GaMn4Nb [No. 216] / DFT (r2SCAN) / average volume per atom 13.5 Å^3/atom
YTbCF2 [No. 156] / DFT (r2SCAN) / average volume per atom 14.8 Å^3/atom
TiRhMnS4 [No. 8] / DFT (r2SCAN) / average volume per atom 17.2 Å^3/atom
CoTlCsI4 [No. 11] / r2SCAN+U+rVV10 / average volume per atom 41.9 Å^3/atom
Ba2CoO6H6 [No. 14] / r2SCAN+U / average volume per atom 10.7 Å^3/atom; vs expt.: volume 10.73 Å³/atom (298 K, diffraction)
Li2InSbI6 [R-3] / r2SCAN+rVV10 / average volume per atom 37.7 Å^3/atom
KRbAs3 [No. 69] / r2SCAN+rVV10 / average volume per atom 32.7 Å^3/atom
Cu2GdLiF8 [No. 23] / DFT (r2SCAN) / average volume per atom 11.8 Å^3/atom
RhSmO3 [No. 62] / DFT (r2SCAN) / average volume per atom 11.9 Å^3/atom; vs expt.: volume 11.81 Å³/atom (294 K, diffraction)
Rh2Ni2Ti3 [No. 12] / DFT (r2SCAN) / average volume per atom 13.7 Å^3/atom
In3AuPd5 [No. 193] / DFT (r2SCAN) / average volume per atom 17.0 Å^3/atom
NiCuGa2 [Pnma] / DFT (r2SCAN) / average volume per atom 13.0 Å^3/atom
PtNi3Ge4 [No. 6] / DFT (r2SCAN) / average volume per atom 14.1 Å^3/atom
BaRb2H4 [No. 122] / DFT (r2SCAN) / average volume per atom 21.4 Å^3/atom
NaSb5O8 [P-1] / DFT (r2SCAN) / average volume per atom 17.3 Å^3/atom; vs expt.: volume 16.66 Å³/atom (diffraction)
Hf2RuCu [P4/mmm] / DFT (r2SCAN) / average volume per atom 16.8 Å^3/atom
Bi2ZnO5 [Pbca] / DFT (r2SCAN) / average volume per atom 13.9 Å^3/atom
Ir3Cr [No. 59] / DFT (r2SCAN) / average volume per atom 13.7 Å^3/atom
Al12Co4Y3 [No. 194] / DFT (r2SCAN) / average volume per atom 15.6 Å^3/atom
CoRh9Ir2 [P4/mmm] / DFT (r2SCAN) / average volume per atom 13.6 Å^3/atom
C4H8Br2O2Zn [No. 14] / r2SCAN+rVV10 / average volume per atom 11.8 Å^3/atom; vs expt.: volume 12.25 Å³/atom (150 K, diffraction)
Al12PdSc4 [No. 229] / DFT (r2SCAN) / average volume per atom 17.3 Å^3/atom
K5HCl4 [No. 71] / r2SCAN+rVV10 / average volume per atom 29.1 Å^3/atom
Cr3V3B4 [No. 38] / DFT (r2SCAN) / average volume per atom 9.3 Å^3/atom
V2EuRb3O8 [No. 164] / DFT (r2SCAN) / average volume per atom 17.9 Å^3/atom
Zn5MgCa6 [No. 65] / DFT (r2SCAN) / average volume per atom 25.4 Å^3/atom
Ba2SrF8 [C2/m] / DFT (r2SCAN) / average volume per atom 15.7 Å^3/atom
NaCeCuTe3 [Cmcm] / r2SCAN+rVV10 / average volume per atom 29.2 Å^3/atom
GaRhRuNb [No. 216] / DFT (r2SCAN) / average volume per atom 14.8 Å^3/atom
Al9Zn4Sc11 [No. 65] / DFT (r2SCAN) / average volume per atom 18.8 Å^3/atom
Pt2FeHf [No. 139] / DFT (r2SCAN) / average volume per atom 15.6 Å^3/atom
NaAg2RhF8 [P-1] / DFT (r2SCAN) / average volume per atom 14.6 Å^3/atom